Sn2ZnMgSr (I-4m2, #119); r2SCAN; mean atomic volume: 26.4 A^3/atom
Zr4C2As (Cmcm, #63); r2SCAN; mean atomic volume: 16.3 A^3/atom
IrSr3Rb3O8 (R-3m, #166); r2SCAN; mean atomic volume: 19.3 A^3/atom
Al2MgSc3 (P4/mmm, #123); r2SCAN; mean atomic volume: 20.4 A^3/atom
RuTm6O12 (R-3, #148); r2SCAN; mean atomic volume: 12.7 A^3/atom
Tb3Si2S8I (C2/c, #15); r2SCAN; mean atomic volume: 22.6 A^3/atom [measured: volume = 22.37 Å³/atom (diffraction)]
BaAg2CrSe4 (I222); r²SCAN+rVV10; mean atomic volume: 25.8 A^3/atom
Co2Ni9Pd (P4/mmm); r2SCAN; mean atomic volume: 11.0 A^3/atom
AlZnV2 (P4/mmm, #123); r2SCAN; mean atomic volume: 14.3 A^3/atom
Ba3In2H6P6O18 (R-3, #148); r2SCAN; mean atomic volume: 14.2 A^3/atom [measured: volume = 13.95 Å³/atom (293 K, diffraction)]
BiTbBr6 (C2, #5); r²SCAN+rVV10; mean atomic volume: 34.9 A^3/atom
Pt5Pd2Ta (I4/mmm, #139); r2SCAN; mean atomic volume: 15.4 A^3/atom
Al4ZnFe3 (P4/mmm, #123); r2SCAN; mean atomic volume: 13.1 A^3/atom
TaCu2RbSe4 (Ama2, #40); r²SCAN+rVV10; mean atomic volume: 26.0 A^3/atom [measured: volume = 26.66 Å³/atom (diffraction)]
Rh2SbTe (P-6m2, #187); r2SCAN; mean atomic volume: 19.6 A^3/atom
Ba3As2 (R-3c); r²SCAN+rVV10; mean atomic volume: 43.4 A^3/atom
RhLaSbO6 (P312, #149); r2SCAN; mean atomic volume: 13.8 A^3/atom
GdRbF4 (P4/mmm, #123); r2SCAN; mean atomic volume: 16.8 A^3/atom
GeO2N (P2/m, #10); r²SCAN+rVV10; mean atomic volume: 12.9 A^3/atom
ErPdSi (Pmmn); r2SCAN; mean atomic volume: 18.2 A^3/atom
PtPdNiSc (Pmmm, #47); r2SCAN; mean atomic volume: 14.7 A^3/atom
CaAu4Bi4 (I4/m); r²SCAN+rVV10; mean atomic volume: 26.3 A^3/atom
Y3NTe3 (Pnma, #62); r²SCAN+rVV10; mean atomic volume: 27.4 A^3/atom
CeLa3O6 (R-3, #148); r²SCAN+U; mean atomic volume: 18.3 A^3/atom
K2AgZnBr5 (Cmc21); r²SCAN+rVV10; mean atomic volume: 29.0 A^3/atom
CaAu6Ga (P4/mmm); r2SCAN; mean atomic volume: 20.2 A^3/atom
Ga4Ir3Ru (Pmmm, #47); r2SCAN; mean atomic volume: 13.7 A^3/atom
L21 SnHfCo2; r2SCAN; mean atomic volume: 15.1 A^3/atom [measured: volume = 15.03 Å³/atom (diffraction)]
C14H16N8O4Pt (P-1, #2); r²SCAN+rVV10; mean atomic volume: 9.9 A^3/atom [measured: volume = 10.41 Å³/atom (150 K, diffraction)]
Ag2GeO2F2 (C2/m, #12); r2SCAN; mean atomic volume: 12.2 A^3/atom
HfNi2B2 (I4/mmm); r2SCAN; mean atomic volume: 10.1 A^3/atom
ErPt2 (Fd-3m); r2SCAN; mean atomic volume: 18.3 A^3/atom [measured: volume = 18.11 Å³/atom (diffraction)]